Calculated properties

Sr₃Ti₂SnO₉ [P3̄m1], [112̄0] axis strained by -3.6%, remaining dimensions unchanged by DFT (r2SCAN) (remark: without LO-TO splitting) -> highest zone-center phonon 888 cm⁻¹
InGaBAlP₄ [Pm], ε_[001] = -3.6%, uniaxial by DFT (r2SCAN) (remark: without LO-TO splitting) -> highest zone-center phonon 658 cm⁻¹
Sr4GeSn [R-3m] by PET-OMAD-S (machine-learned potential) (remark: without LO-TO splitting) -> highest zone-center phonon 123 cm⁻¹
Zr₂AgIn [P4/mmm] by HISS (remark: without LO-TO splitting) -> highest zone-center phonon 181 cm⁻¹
CdNbAu2 [P4/mmm] by DFT-PBEsol (remark: without LO-TO splitting) -> highest zone-center phonon 191 cm⁻¹
WMnAl [I4mm], using the CrMnAl cell parameters by hybrid DFT (HSE06) (remark: without LO-TO splitting) -> highest zone-center phonon 459 cm⁻¹
Rh₃Sn [Pm3̄m] by hybrid DFT (HSE06) (remark: without LO-TO splitting) -> highest zone-center phonon 229 cm⁻¹
FeNi₃Al₄ [P4/mmm], -2.4% (100) biaxial strain by DFT-PBEsol (remark: without LO-TO splitting) -> highest zone-center phonon 396 cm⁻¹
MnIrCoGe [F4̄3m] by DFT (r2SCAN) (remark: without LO-TO splitting) -> highest zone-center phonon 257 cm⁻¹
ordered InP₀.₈₇₅As₀.₁₂₅ [R3m] by PET-OMAD-S (machine-learned potential) (remark: without LO-TO splitting) -> highest zone-center phonon 328 cm⁻¹
WV₂ [Fd3̄m] by DFT-PBEsol (remark: without LO-TO splitting) -> highest zone-center phonon 459 cm⁻¹
LaAgO₃ [R3̄c], using the LaCuO₃ cell parameters by hybrid DFT (HSE06) (remark: without LO-TO splitting) -> highest zone-center phonon 793 cm⁻¹
Sn₂Se₅ [C2/m] by DFT-PBEsol (remark: without LO-TO splitting) -> highest zone-center phonon 219 cm⁻¹
Ba₂LaAsO₆ [C2/m] by DFT-PBEsol (remark: without LO-TO splitting) -> highest zone-center phonon 725 cm⁻¹
BeMgCd₂Te₄ [P4̄2m], +0.8% (001) biaxial strain by DFT (r2SCAN) (remark: without LO-TO splitting) -> highest zone-center phonon 385 cm⁻¹
MgCdSe2 [P-4m2] by DFT (r2SCAN) (remark: without LO-TO splitting) -> highest zone-center phonon 314 cm⁻¹
cooperite (platinum(II) sulfide), ε_[100] = +1%, uniaxial by DFT-PBEsol (remark: without LO-TO splitting) -> highest zone-center phonon 475 cm⁻¹
Mn3ZnC [Pm-3m], -2.4% biaxial strain in the (110) plane by DFT-PBEsol (remark: without LO-TO splitting) -> highest zone-center phonon 826 cm⁻¹
Ge₄As₇N [R3], using the Si₄As₇N cell parameters by DFT-PBEsol (remark: without LO-TO splitting) -> highest zone-center phonon 478 cm⁻¹
Y₂ZnGa [P4/mmm] by DFT-PBEsol (remark: without LO-TO splitting) -> highest zone-center phonon 157 cm⁻¹
ordered Mg₀.₂Cd₀.₂Zn₀.₆O [R3m] by DFT (r2SCAN) (remark: without LO-TO splitting) -> highest zone-center phonon 638 cm⁻¹
Cs₂P₂SO₅ [Imm2], -2% (001) biaxial strain by DFT-PBEsol (remark: without LO-TO splitting) -> highest zone-center phonon 1227 cm⁻¹
Nb₃Co [Pm3̄n] by DFT-PBEsol (remark: without LO-TO splitting) -> highest zone-center phonon 316 cm⁻¹
rhombohedral aluminum carbide, ε_[112̄0] = +1.2%, uniaxial by DFT-PBEsol (remark: without LO-TO splitting) -> highest zone-center phonon 858 cm⁻¹; vs lab value: Al4C3 (R-3m): highest zone-centre phonon = 864 cm⁻¹ (the highest of six Raman-active modes, at room temperature, by Raman spectroscopy, on a powder)